Calculated properties

formula & symmetry & method & atomic volume [A^3/atom] & expt. \\
\hline
C$_{14}$H$_{10}$CdN$_6$S$_2$ & P$\bar{1}$, No. 2 & r2SCAN+rVV10 & 11 & volume = 12.09 Å³/atom (294 K, diffraction) \\